Zr5AlSn3 (P63/mcm): theory against experiment

### Lattice constant a
| source | value | notes |
|---|---|---|
| r²SCAN | 8.71 Å | calculated |
| experiment | 8.655 Å | diffraction |

### Lattice constant c
| source | value | notes |
|---|---|---|
| r²SCAN | 5.898 Å | calculated |
| experiment | 5.871 Å | - |
| experiment | 5.866 Å | polycrystal, X-ray powder diffraction |

### Volume
| source | value | notes |
|---|---|---|
| r²SCAN | 21.53 Å³/atom | calculated |
| PET-MAD-S 1.6 (machine-learned potential) | 21.53 Å³/atom | calculated |
| LDA | 20.38 Å³/atom | calculated |
| PBEsol | 20.82 Å³/atom | calculated |
| PBE | 21.67 Å³/atom | calculated |
| experiment | 21.16 Å³/atom | diffraction |